Calculated properties

[SevenNet-0 (machine-learned potential)] SnSSe [R3m, #160], uniaxial [1-100] strain of -1.6%: V/N = 26.1 A^3/atom
[AM05] ZnMgO2 [R-3m, #166]: ΔEf = -1.95 eV atom⁻¹
[CHGNet 0.3.0 (machine-learned potential)] hexagonal close-packed lutetium: V/N = 29.9 A^3/atom [lab value: volume = 29.50 Å³/atom (diffraction)]
[r2SCAN] Sc3LaO6 [P3m1, #156], lattice fixed to that of LaY3O6: electron band mass = 1.12 m_e
[HSE03] ZrAl2BaO6 [P4/mmm, #123]: calculated smallest direct gap = 3.289 eV
[HSE06@PBE] Al4GaInN6 [P3m1, #156]: calculated smallest direct gap = 2.616 eV
[HSE06@PBE] GaInSe2, two-dimensional structure (remark: doubtful): ionisation energy = 6.28 eV
[PBE] Li2H2SbCl [Pm, #6]: V/N = 19.1 A^3/atom